Simulation summary

In the lab, Rb3YF6 (I4/mmm) shows a volume of 20.16 Å³/atom (diffraction). When tetragonal Rb3YF6 in #139 is calculated with r²SCAN, the V/N is 23 Å³ per atom.
We ran r2SCAN+rVV10 on monoclinic Pd2SeS2Cl in #12 and found that its total magnetic moment per atom is 0.0 μB/atom.
When Li2LuScO4 in I-4m2 is calculated with r²SCAN, the crystal density is 5.63 g/cm³, the E_compound − E_competing phases is 15 meV/atom and the E_coh is 6.06 eV/atom.
We ran HSE06 on SrCaO2 in Pmmn and found that its calculated Eg is 5.0 eV.
We ran r2SCAN+rVV10 on trigonal SiNF in #156 and found that its bulk elastic modulus is 87 GPa.
We ran HSE06 on tetragonal BeAl2Te4 in #82 and found that its calculated Eg is 2.4 eV.
When RhBiPo in P213 is calculated with r2SCAN+rVV10, the total magnetic moment per atom is 0.0 μB/atom.
We ran HSE06 on monoclinic RhAsP in #14 and found that its calculated Eg is 0.9 eV.
We ran r²SCAN on hexagonal ScNiGe in #194 and found that its formation energy is -0.8 eV/atom.
When monoclinic KCr3S5 in #12 is calculated with PBE, the calculated Eg is 0.5 eV.
We ran PBEsol on monoclinic KHgAu(CN)3 in #12 and found that its crystal density is 4.76 g/cm³.
We ran r2SCAN+U on CsCoFeO4 in P63 and found that its max. atomic moment is 3.55 μB, its saturation magnetization is 0.00 T and its energy of the lowest non-ferromagnetic order relative to the ferromagnetic state is -580 meV per magnetic atom.
When Cr2TiNbO8 in Imm2 is calculated with r2SCAN+U (remark: the magnetic order is undecided), the total magnetic moment per atom is 0.4 μB/atom.
When orthorhombic Cs2HgCl4 in #20 is calculated with r2SCAN+rVV10, the formation energy is -1.7 eV/atom.
We ran BEEF-vdW against the same mixture on Ba2Nb3O9 in P4/mmm (compare: mixture) and found that its BEEF-vdW energy relative to the mixture of competing phases is 25 meV/atom.
We ran r²SCAN on tetragonal CuCo2Se2 in #139 and found that its formation energy is 0.0 eV/atom.